{"compound": "NaNCO", "space_group": "R3m", "system": "-1% biaxial strain in the (0001) plane", "method": "DFT (PBEsol)", "elastic constant C44 [GPa]": -0.26, "energy relative to the unstrained cell [meV/atom]": 0.515, "mean in-plane stress, positive in tension [GPa]": -0.404}
{"compound": "inverse perovskite Ti3InC", "method": "PBEsol+SOC", "density of states within about 0.2 eV of the Fermi level [states/eV per atom]": 0.675}
{"compound": "B2 AuY", "expt.": "a = 3.559 Å (CsCl type, 298 K)", "method": "DFT (PBEsol)", "density [g/cm³]": 10.61, "mean distance to the nearest neighbour [Å]": 3.074, "lattice constant a [Å]": 3.550, "mean distance from the Y site to its 8 nearest neighbours [Å]": 3.074}
{"compound": "bcc Nb", "expt.": "bulk modulus = 170.3 GPa (bcc)", "method": "DFT (PBE)", "bulk modulus [GPa]": 172}
{"compound": "matlockite (PbFCl)", "space_group": "#129", "method": "DFT (PBE)", "electron effective mass [electron masses]": 0.44}
{"compound": "3R-AgInO2", "system": "at 16 GPa", "expt.": "AgInO2 (3-layer polytype, R-3m) at ambient pressure: smallest direct gap = 3.0 eV (powder, diffuse reflectance)", "method": "HSE06@PBE", "computed smallest direct gap [eV]": 2.905}
{"compound": "body-centered cubic Li", "system": "-0.8% biaxial strain in the (001) plane", "expt.": "unstrained Li (bcc, Im-3m): band gap = 0 eV (a metal, no gap)", "method": "rev-vdW-DF2", "computed band gap [eV]": 0.0}
{"compound": "NaMgAs", "space_group": "#129", "method": "HSE06@PBE", "computed band gap [eV]": 1.8}
{"compound": "B2 RuAl", "space_group": "Pm-3m", "system": "at 6 GPa", "expt.": "RuAl (Pm-3m) at ambient pressure: band gap = 0 eV (metallic, no gap)", "method": "DFT (PBE)", "computed band gap [eV]": 0.0}
{"compound": "Sc4SN3", "space_group": "#221", "method": "DFT-LDA", "density of states within about 0.4 eV of the Fermi level [states/eV per atom]": 0.151, "highest zone-centre vibration of the computed cell [cm⁻¹]": 586.8}
{"compound": "CsCl-type PdIn", "method": "DFT (PBE)", "density of states within about 0.2 eV of the Fermi level [states/eV per atom]": 0.385, "mean Fermi velocity [10⁵ m/s]": 9.255, "Drude plasma energy (mean over directions) [eV]": 7.519, "resistivity times mean free path, ρλ (mean over directions) [10⁻¹⁶ Ω m²]": 8.974}
{"compound": "CdCN2", "space_group": "#166", "method": "DFT (PBEsol)", "remark": "doubtful", "mean lattice thermal conductivity at 300 K [W/(m K)]": 6.210, "lattice thermal conductivity along the c axis at 300 K [W/(m K)]": 7.856}
{"compound": "TiV2B6", "space_group": "#166", "method": "PET-OMAD-S (machine-learned potential)", "formation energy [eV per atom]": -0.9}
{"compound": "Rb3LiI4", "space_group": "Pm-3m", "method": "PET-OMAD-S (machine-learned potential)", "remark": "doubtful: the cell and its end members may not have kept one structure", "energy of mixing from RbI and LiI in the Fm-3m structure [meV/atom]": 90.64}
{"compound": "RhAgCu2", "space_group": "#123", "method": "DFT (PBE)", "density of states within about 0.2 eV of the Fermi level [states/eV per atom]": 0.602, "mean Fermi velocity [10⁵ m/s]": 4.583}
{"compound": "LiYS2", "space_group": "#166", "method": "r2SCAN+rVV10", "electron effective mass [electron masses]": 0.46}